| Formula | Symmetry | Case | experiment | Theory | Remark | Magnetic moment [Bohr magnetons per atom] |
|---|---|---|---|---|---|---|
| WTiS₃Te | P3m1 | - | - | PBEsol | - | 0.00 |
| Tl₂KVF₆ | Fm3̄m | - | - | r2SCAN | - | 0.20 |
| Mn₂AlB₂ MAB phase | - | - | - | r2SCAN | - | 0.78 |
| KCoF3 | P4/mmm | at 1.5 GPa | - | LDA | - | 0.00 |
| La2RuAlO6 | R-3 | -1% uniaxial strain along [0001] | - | LDA (VWN) | - | 0.10 |
| Mg2Co3Cu3C2 | P-4m2 | on the lattice of Mg2Co3Pt3C2 | - | r2SCAN | - | 0.48 |
| BaCoSO | Cmcm | uniaxial ε_[010] = +2.25%, ε_⊥ = 0 | - | WC | - | 0.73 |
| WMn₃O₈ | C2/m | - | - | r2SCAN | - | 0.39 |
| FeNi₃B₄ | Cm | - | - | PW91 | - | 0.06 |
| MnCr₂O₄ | F4̄3m | (001)-plane biaxial strain: +2% | unstrained MnCr2O4 (phase not stated): saturation moment per atom 0.171 μB (4.2 K, measured at 10 kOe) | HSE06 | - | 0.86 |
| MgMnTe₂ | R3m | - | - | PBEsol | not the ground state | 1.25 |
| K₂LiOs₂O₆ | R3̄ | [0001] axis strained uniaxially by -0.8% | - | PBE | - | 0.09 |
| Fe4P | P-43m | - | - | AM05 | - | 1.56 |
| MnFe | P4/mmm | lattice parameters set to MnGa values | - | PBEsol | - | 1.86 |
| CeAg₂Ge₂ | I4/mmm | - | saturation moment per atom 0.32 μB (in a saturating field, along a, 2 K, SQUID magnetisation at 70 kOe along [100]) | PBEsol | - | 0.15 |
| Na₂KVF₆ | Fm3̄m | - | - | r2SCAN | - | 0.20 |
| Fe6ZnSi | P2/m | - | - | PBE | - | 1.66 |
| LiIrF₆ | R3̄ | - | - | vdW-DF-cx | - | 0.25 |
| Heusler MnCo₂Ge | - | - | saturation moment per atom 1.27 μB (magnetisation measurement) | PBE | - | 1.25 |
| Ir₃Co₃Al₂ | P6̄m2 | - | - | PBEsol | - | 0.45 |
| KFe₂Sb₂ | I4/mmm | lattice parameters set to KFe₂As₂ values | - | SCAN | - | 0.64 |
| Fe₃Ni | Pm3̄m | lattice parameters set to Fe₃Pt values | - | MS2 | - | 2.27 |
| Co₄InTl | P6̄m2 | - | - | LDA | - | 0.62 |
| La₄MnFeO₈ | Cmmm | - | - | PBE+U | - | 0.07 |